Calculated properties

1. KAcSeTe (R3m): r2SCAN atomic volume 38 A^3/atom
2. LaFeSi3 (I4mm): HSE12s atomic volume 17 A^3/atom
3. Pb₃Ge₄ (R3̄m): r2SCAN atomic volume 31 A^3/atom
4. barium carbonate (R3m), +0.5% biaxial strain in the (0001) plane: r2SCAN atomic volume 15 A^3/atom [observed: unstrained BaCO3 (Pnma): volume = 15.22 Å³/atom (diffraction)]
5. TaIrRhIn (I-4m2): HSE06 atomic volume 16 A^3/atom
6. ZnHg₃S₂Se₂ (C2): r²SCAN+D3(BJ) atomic volume 25 A^3/atom
7. Cd₆SeS₃Te₂ (C2): Stillinger-Weber (force field) atomic volume 28 A^3/atom
8. K₂PtS₂ (Immm): rev-vdW-DF2 atomic volume 24 A^3/atom [observed: volume = 23.82 Å³/atom (diffraction)]
9. InAl₅P₃N₃ (P3m1): vdW-DF-cx atomic volume 16 A^3/atom
10. Sn₃S (R3̄c): PET-OMat-S (machine-learned potential) atomic volume 27 A^3/atom
11. NaKPdC₂ (P3m1): MACE-MPA-0 (machine-learned potential) atomic volume 22 A^3/atom
12. chalcopyrite AgGaSe2 (I-42d): WC atomic volume 25 A^3/atom [observed: volume = 24.42 Å³/atom (diffraction)]